compound & space group & system & experimental value & functional & remark & result \\
\hline
WMoO6 & Amm2 & +3.6% shear strain between [100] and [010] & - & PET-OMAD-S (machine-learned potential) & - & E$_{strain}$ 3.384 meV/atom; σ$_{shear}$ 2.130 GPa \\
omega-WB$_{2}$ & - & -0.5% (10-10) biaxial strain & unstrained WB2 (P63/mmc): volume 8.91 Å³/atom (diffraction) & PBE & - & volume per atom 9.2 Å³ per atom \\
C3 Nb4 Ta2 & No. 8 & - & - & LDA & doubtful: it includes the strain energy of another functional's geometry & E$_{rel}$ (reference: C2/m ordering, 50% unlike pairs) -0.539 meV/atom \\
Be2 Cd1 O4 Zn1 & No. 6 & -0.5% [100] uniaxial strain & - & PBEsol & - & unit-cell parameter a 4.686 Å; b-axis length 2.934 Å; unit-cell parameter c 5.669 Å; mass per unit volume 5.537 g/cm3; average distance from each atom to its closest neighbor 1.746 Å; shortest Be–neighbor distance in the first coordination shell 1.572 Å \\
In3AlO6 & R3 & - & - & PBEsol & - & unit-cell parameter a 5.337 Å; unit-cell parameter c 14.07 Å; mass per unit volume 6.710 g/cm3; average distance from each atom to its closest neighbor 1.996 Å; shortest In–neighbor distance in the first coordination shell 2.108 Å; maximum first-shell In–neighbour separation r$_{max}$ 2.275 Å \\
marcasite-type RuAs$_{2}$ & - & +2.4% equibiaxial strain in (001), other strain components zero & - & PBEsol & without LO-TO splitting & highest Γ-point phonon frequency 280 cm⁻¹ \\
Ag2 F6 Si1 & No. 225 & - & - & HSE06@PBE & - & calculated E$_{gap}$ 4.41 eV \\
Al4 Ni1 Pt3 & No. 146 & uniaxially strained by +2% along [1-100], zero transverse strain & - & PET-MAD-S 1.6 (machine-learned potential) & - & E$_{strain}$ 4.587 meV/atom; σ$_{uniaxial}$ (tensile > 0) 5.049 GPa \\
Ba3 Co4 Sn4 & No. 217 & - & - & PBE & - & maximum atom-resolved spin moment 0.010 μ_B \\
Fe1 Nb1 O6 Pb2 & No. 225 & at 5 gigapascals & PbFe0.5Nb0.5O3 (alloy, rhombohedral perovskite, R3) at ambient pressure: ordered moment 2.55 μB (polycrystal, for Fe, 4.2 K, neutron diffraction) & PBE & - & maximum atom-resolved spin moment 4.203 μ_B \\
F2 H2 Mg1 Zn1 & No. 65 & - & - & PBE & - & calculated minimum direct band gap 1.080 eV \\
Pt1 Si4 Ti3 & No. 6 & - & - & PBEsol & - & shortest Ti–neighbor distance in the first coordination shell 2.491 Å; maximum first-shell Ti–neighbour separation r$_{max}$ 2.746 Å \\